According to DFT (PBEsol), CdSSe2 (space group C2/m, #12) has a calculated VBM–CBM gap of 0.00 eV.
At the PBEsol+D3(BJ) level, SnSeS (space group I212121) (1 + 1 superlattice) shows an average electron effective mass of 0.30 mₑ.
At the DFT (r2SCAN) level, Ba2CuAs (space group Fm-3m) shows an average electron effective mass of 0.17 mₑ.
According to PBEsol+D3(BJ), aluminum arsenide (space group P42/mnm, #136) has a mean atomic volume of 23.4 A^3/atom. Measurements on AlAs (F-43m) find a volume of 22.67 Å³/atom (diffraction).
At the AM05 level, BaNiRuGe2 (space group I-4m2, #119) shows a D(E) averaged from about 0.4 eV below to about 0.4 eV above EF of 0.408 states/eV per atom.
At the PET-OMat-S (machine-learned potential) level, silver indium telluride (space group Pmn21, #31) shows a mean atomic volume of 35.4 A^3/atom. Experimentally, AgInTe2 (I-42d) has a volume of 33.02 Å³/atom (diffraction).
According to hybrid DFT (HSE06), HfZrNi2Ge4 (space group P4mm) has a D(E) averaged from about 0.4 eV below to about 0.4 eV above EF of 0.422 states/eV per atom.
According to rev-vdW-DF2, ordered GeSe0.5Te0.5 (space group Pm, #6) has a formation energy of -0.12 eV per atom.
At the PET-OMat-S (machine-learned potential) level, Ta2MoWN2 (space group P4mm) (1 + 1 superlattice) shows a formation energy of -0.75 eV per atom.
According to DFT (PBEsol), Ni6MnBi (space group Fm-3m, #225) (superlattice with 1/1 periodicity) has a mean atomic volume of 12.1 A^3/atom.
According to PET-OMat-S (machine-learned potential), B4SbAsP2 (space group Pm, #6) (superlattice with 1/1 periodicity) has a mean atomic volume of 13.8 A^3/atom.
According to PET-OMat-S (machine-learned potential), TiNiPt2AlGa (space group Pmm2) (2 + 2 superlattice) has a formation energy of -0.67 eV per atom.